First-principles data

| formula | symmetry | system | functional | remark | result | lab value |
|---|---|---|---|---|---|---|
| orthorhombic Fe2BiSbO8 | Immm | - | DFT-PBEsol | - | largest local magnetic moment (spin contribution) 1.799 μ_B | - |
| rhombohedral MnPbO3 | R-3 | - | vdW-DF2 | - | largest local magnetic moment (spin contribution) 2.618 μ_B | - |
| rhombohedral TiAlO3 | R-3 | (0001) in-plane biaxial strain of +0.5% | DFT-HSE06 | doubtful: the cells may be in different spin or electronic states, so their differences needn't come from the stated change | largest local magnetic moment (spin contribution) 0.860 μ_B | - |
| NaCeS2 | R-3m | - | PBEsol+SOC | - | largest local magnetic moment (spin contribution) 0.860 μ_B; maximum on-site orbital magnetic moment (absolute value) 0.737 μ_B | - |
| CuNiO2 | C2/m | +1% biaxial strain in the (001) plane | DFT-HSE06 | doubtful | largest local magnetic moment (spin contribution) 1.667 μ_B | - |
| triclinic CuV2O6 | P-1 | +0.5% strain applied along the [001] axis | SCAN+rVV10 | - | largest local magnetic moment (spin contribution) 0.683 μ_B | unstrained CuV2O6 (triclinic, P-1): ordered moment 0.7 μB (for Cu, 0 K, powder neutron diffraction with NMR extrapolation) |
| monoclinic GeCu2O4 | C2/c | -1.2% strain applied along the [100] axis | DFT (LDA) | - | largest local magnetic moment (spin contribution) 0.000 μ_B | GeCu2O4 (I41/amd): ordered moment 0.89 μB (for Cu, roughly, at 2 K, by neutron diffraction, on a powder) |
| tetragonal Na2MoOBr5 | I4mm | - | DD-PBE0 | not the ground state | largest local magnetic moment (spin contribution) 0.510 μ_B | - |
| orthorhombic MnSiO3 | Pmma | constrained to the CuSiO3 lattice | DFT-HSE06 | - | largest local magnetic moment (spin contribution) 4.288 μ_B | - |
| ilmenite-type NiTiO3 | - | [0001] axis strained by -1.5%, remaining dimensions unchanged | DFT-PBEsol | not the ground state | largest local magnetic moment (spin contribution) 1.498 μ_B; strain-induced change in total energy 1.934 meV/atom; axial stress under uniaxial loading (tensile positive) -4.263 GPa | unstrained NiTiO3 (R-3): ordered moment 2.3 μB (for Ni, neutron diffraction) |
| LiCo2GaO4 | I-42m | - | LDA+U | not the ground state | largest local magnetic moment (spin contribution) 2.566 μ_B | - |
| hexagonal SrNi | P6_3/mmc | constrained to the BaNi lattice | DFT-PBEsol | - | largest local magnetic moment (spin contribution) 0.024 μ_B | - |
| cubic Ba2MnTeO6 | Fm-3m | - | DFT-HSE06 | not the ground state | largest local magnetic moment (spin contribution) 4.438 μ_B | ordered moment 4.34 μB (for Mn, 2.1 K, neutron powder diffraction) |
| Al3VO4Cl4 | Fmm2 | - | r2SCAN+SOC | - | largest local magnetic moment (spin contribution) 1.849 μ_B; maximum on-site orbital magnetic moment (absolute value) 0.020 μ_B | - |
| monoclinic Fe2P2O7 | C2/m | - | DFT-HSE06 | - | largest local magnetic moment (spin contribution) 3.730 μ_B | - |
| monoclinic InGaAlVAs4 | Pm | - | DFT-HSE06 | - | largest local magnetic moment (spin contribution) 1.976 μ_B | - |
| orthorhombic VClBr3 | Pmn2_1 | at a pressure of 3 GPa | HSE06+D3(BJ) | - | largest local magnetic moment (spin contribution) 0.952 μ_B | - |
| CaNi2Sn2O7 | I4/mmm | - | PBEsol+U | not the ground state | largest local magnetic moment (spin contribution) 1.807 μ_B | - |
| AgMn2InTe4 | I-42m | +1.5% biaxial strain in the (001) plane | MS0 | - | largest local magnetic moment (spin contribution) 4.355 μ_B; strain-induced change in total energy 2.148 meV/atom; average in-plane stress (tensile positive) 0.778 GPa | - |
| triclinic Nd2W2O9 | P-1 | - | DFT-PBEsol | - | largest local magnetic moment (spin contribution) 2.941 μ_B | - |
| monoclinic Na2CoSnO4 | P2/m | - | optB86b-vdW | - | largest local magnetic moment (spin contribution) 2.557 μ_B | - |
| triclinic CuSnF6 | P-1 | - | vdW-DF-cx | - | largest local magnetic moment (spin contribution) 0.750 μ_B | - |
| orthorhombic CoPt3O6 | Cmmm | - | AM05+U+SOC | not the ground state | largest local magnetic moment (spin contribution) 2.775 μ_B; maximum on-site orbital magnetic moment (absolute value) 0.226 μ_B | - |
| rhombohedral RbOsF6 | R-3m | constrained to the CsOsF6 lattice | PBEsol+SOC | - | largest local magnetic moment (spin contribution) 2.025 μ_B; maximum on-site orbital magnetic moment (absolute value) 0.148 μ_B | - |